At the LAK level, Ag₂Ga₂SeTe₃ in C2 shows a mean electron effective mass of 0.10 electron masses.

At the SOGGA level, Sr3BAsO3 in P63/mmc (remark: doubtful: it includes the strain energy of another functional's geometry) shows a formation energy of -2.35 eV per atom.

According to r²SCAN+D3(BJ), AlSe in P63/mmc has a volume of 23.5 Å³ per atom.

According to PBEsol+D3(BJ), Mg₂ZnCdS₄ in I4̄ (remark: doubtful: it includes the strain energy of another functional's geometry) has a formation energy of -1.12 eV per atom.

According to HSE06, Ge₇S₂Se₂Te₃ in C2/m has a theoretical band gap of 0.40 eV.

At the r2SCAN level, BaMgHfSe₄ in P4/nbm shows a static dielectric constant of 7.4.

According to PBEsol, CaLa₇Zn₂ in Amm2 has a volume of 31.1 Å³ per atom.

At the OFR2 level, Ti6GaSn2 in P-62m shows a formation energy of -0.36 eV per atom.

At the PBEsol level, ZrAgAl in P-6m2 (remark: without LO-TO splitting) shows a highest zone-center phonon frequency of 313 cm⁻¹.

According to OFR2, SrNiAuCd in R3m has a volume of 22.9 Å³ per atom.

According to r2SCAN, Li₂PtO₃ (lithium platinate) in C2/m (under 10 GPa) has a lowest optical phonon at the zone centre (negative if imaginary) of 165.0 cm⁻¹, a mean electronic relative permittivity of 5.089 and a long-wavelength refractive index (mean over directions) of 2.256.

According to r2SCAN, MoPt₂ in Immm (-0.8% isotropic strain within the (100) plane) has a density of states within about 0.2 eV of the Fermi level of 0.598 states/eV per atom, a mean Fermi velocity of 5.420 10⁵ m/s, an energy relative to the unstrained cell of 3.402 meV/atom and a mean in-plane stress, positive in tension of -4.574 GPa.

At the LDA level, NbRuRhAl in I4̄m2 shows a density of states within about 0.2 eV of the Fermi level of 0.389 states/eV per atom and a mean Fermi velocity of 5.181 10⁵ m/s.

According to PET-OMAD-S (machine-learned potential), Hf₂C in Fd3̄m has a shear modulus (Hill average) of 63.88 GPa, a Young's modulus (Hill average) of 165.4 GPa, an elastic constant C11 of 183.2 GPa, an elastic constant C12 of 110.2 GPa, an elastic constant C44 of 92.88 GPa and a Poisson's ratio (Hill average) of 0.295.

At the r²SCAN+D3(BJ) level, CBrN in Pmmn (at 6 GPa) shows a theoretical smallest direct gap of 5.127 eV.

According to HSE06, Ag2Al2Se2TeS in P1 has a theoretical band gap of 2.32 eV.

According to SG4, Cs₂PdTe₂ in Immm has a volume of 37.2 Å³ per atom.

According to HSE06, Mg2Cd2Se3S in Imm2 has a volume of 21.1 Å³ per atom.

At the MS-PBEl level, Pt₅AgSi in P4/mmm shows a density of states within about 0.2 eV of the Fermi level of 0.757 states/eV per atom.

At the r2SCAN level, MgLaAg₂ in R3̄m shows a lowest optical phonon at the zone centre (negative if imaginary) of 84.87 cm⁻¹.

At the TASK level, HgLaScCd in F-43m shows a theoretical band gap of 0.00 eV.

At the MACE-MPA-0 (machine-learned potential) level, Sr2Au2ZnSi5 in Amm2 (+1% uniaxial strain along [100]) shows an energy relative to the unstrained cell of 0.318 meV/atom and a uniaxial stress, positive in tension of 0.512 GPa.

At the LDA level, NaLi₂AcP₂ in P3̄m1 shows a formation energy of -0.95 eV per atom.

According to HSE06, Ti₃MoC₃N in R3m (remark: doubtful: it includes the strain energy of another functional's geometry) has a formation energy of -0.99 eV per atom.

According to r2SCAN, ZnV₂O₆ (zinc metavanadate) in Amm2 has a static dielectric constant of 13.4. As measured, ZnV2O6 (C2/m) has a static permittivity of 14.6 (polycrystal, microwave dielectric measurement).

According to r2SCAN, TlInS in Cmcm (-2.4% isotropic strain within the (001) plane) has a lowest optical phonon at the zone centre (negative if imaginary) of 31.51 cm⁻¹.

At the PET-MAD-S 1.6 (machine-learned potential) level, SrAl₂C₂ in P3̄m1 shows a volume of 14.2 Å³ per atom.

At the HSE06 level, CoPt3 in Pm-3m shows a net magnetic moment of 0.81 μB per atom. Experimentally, CoPt3 (Pm-3m) has a saturation moment per atom of 0.61 μB.

According to PBEsol, YZrGe in P4/nmm has a formation energy of -0.78 eV per atom.

At the SCAN level, InGaP₂ in R3m shows a theoretical smallest direct gap of 1.065 eV. As measured, InGaP2 (alloy, F-43m) has a band gap of 1.9 eV (295 K).

At the PET-OMAD-S (machine-learned potential) level, Al₃Ga₂As₅ in Imm2 shows a volume of 22.9 Å³ per atom.

At the WC level, cubic zinc dioxide shows a theoretical band gap of 2.32 eV. As measured, ZnO2 (Pa-3) has a band gap of 4.5 eV (nanostructure, optical measurement).